Computed values

Crystal  Space group  System  Method  Remark  Result  expt.
Al2PSb(11-20) surface  R3m  d_slab = 8.3 Å  PBEsol  doubtful: it includes the strain energy of another functional's geometry  specific surface energy 0.64 J m⁻²  -
B2 TiRu  Pm-3m  -  PBE  -  D(E) averaged from about 0.4 eV below to about 0.4 eV above EF 0.295 states/eV per atom  -
Mg6AlSn  P-6m2  -  PET-MAD-S 1.6 (machine-learned potential)  -  volume per atom 21.4 Å³ per atom  -
sodium tetrasulfide (NaS2)  I-42d  (110) surface, d_slab = 3.4 Å  optB88-vdW  -  ionization potential (IP) 5.14 eV  -
NbMoS4  Cm  sheet, 2 layers  PBE+D3(BJ)  -  D(E) averaged from about 0.2 eV below to about 0.2 eV above EF 0.490 states/eV per atom  -
cubic niobium-tin  -  neutral Sn monovacancy (V_Sn), Sn-rich limit, 32-atom supercell  r2SCAN  -  formation enthalpy 4.65 eV  -
TiMoAl4  C2/m  -  r2SCAN  -  D(E) averaged from about 0.4 eV below to about 0.4 eV above EF 0.435 states/eV per atom  -
Ga2Al3As3Sb2(11-20) surface  R3m  d_slab = 6.2 Å  PBE  doubtful: the gap is so narrow that the bands may be crossed or inverted  computed band-gap energy 0.12 eV  -
antifluorite Li2Se  Fm-3m  (111) surface, 3.4 Å film  PBE0@PBE  -  computed minimum direct energy gap 4.615 eV  -
pyrite platinum diphosphide  -  -  PBE  doubtful: it includes the strain energy of another functional's geometry  E_form -0.71 eV/atom  -
MgCdSn2O6  R3  neutral Cd monovacancy (V_Cd), 40 atoms/cell  PBE  -  computed max. energy gap near EF 1.724 eV; computed electronic gap between occupied and empty levels 0.000 eV  -
TiTaGe2Si2  C2  -  PBEsol  -  volume per atom 14.9 Å³ per atom  -
TiNbMoSi6  P2  neutral Ti on the Nb site (Ti_Nb), 36 atoms/cell  PBEsol  -  D(E) averaged from about 0.4 eV below to about 0.4 eV above EF 0.325 states/eV per atom  -
cadmium selenide (CdSe)  Fm-3m  (110) surface, d_slab = 8.0 Å  PBEsol  -  D(E) averaged from about 0.2 eV below to about 0.2 eV above EF 0.077 states/eV per atom  -
WMo6  C2/m  (001) surface, 10.4 Å film  RPBE  -  D(E) averaged from about 0.2 eV below to about 0.2 eV above EF 0.930 states/eV per atom  -
germanium telluride (GeTe)  -  (11-20)-cut slab, approximately 13 Å thick, with Sn on the outermost Ge sites  RPBE  -  ionization potential (IP) 3.99 eV  -
Hf5TiCr2N8  I4/mmm  -  r2SCAN  -  net magnetization 0.38 Bohr magnetons per atom  -
In4Se3S  C2/m  -  LDA  -  CBM effective mass 0.07 m_e  -
Cd2ZnS2Se(010) surface  Imm2  d_slab = 18.2 Å  PET-OMAD-S (machine-learned potential)  -  specific surface energy 0.43 J m⁻²  -
alpha-PbO  P4/nmm  sheet, 3 layers  rev-vdW-DF2  -  E_vac − E_CBM 2.71 eV  -
magnesium silicon nitride (MgSiN2)  P3m1  (11-20) surface, d_slab = 4.7 Å  LDA  -  E_vac − E_CBM 4.02 eV  -
ScTaRu2(110) surface  Fm-3m  d_slab = 4.4 Å  PBEsol  doubtful  density of states at the Fermi level 0.502 states/eV per atom  -
beta-silicon nitride  -  neutral Si monovacancy (V_Si), N-rich limit, 28-atom supercell  PBE+D3(BJ)  doubtful: it includes the strain energy of another functional's geometry  formation enthalpy 8.83 eV  -
CsKSiF6  F-43m  -  PBEsol  -  volume per atom 17.4 Å³ per atom  -
AuCdSb  F-43m  -  PBE  -  volume per atom 24.8 Å³ per atom  -
Bi2Te2Se  R-3m  isolated sheet, layer count 1  PBE+D3  -  ionization potential (IP) 5.36 eV  -
Li3NbS4  P-43m  Se substituting for S, 1 in 16  r2SCAN  doubtful  relative change in volume per atom 0.189 %  -
CaZn2As2(11-20) surface  P-3m1  d_slab = 6.3 Å  PBE+D3  -  ionization potential (IP) 4.28 eV  -
Fe3N  P6322  -  PBE  -  D(E) averaged from about 0.4 eV below to about 0.4 eV above EF 0.860 states/eV per atom; spin polarization near EF -43.83 %; maximum local spin moment 2.083 μ_B  ordered moment = 2.2 μB (powder, for Fe, 4.2 K, time-of-flight neutron diffraction)
NbMo  Cmmm  -  rev-vdW-DF2  -  D(E) averaged from about 0.4 eV below to about 0.4 eV above EF 0.673 states/eV per atom  -
hcp iron(10-10) surface  P63/mmc  d_slab = 17.0 Å  PBE  doubtful  specific surface energy 3.27 J m⁻²  Fe (α (bcc), Im-3m): mean surface energy = 2.2 J/m²
Ga6BiPO14  R3m  -  SevenNet-0 (machine-learned potential)  -  K0 112 GPa  -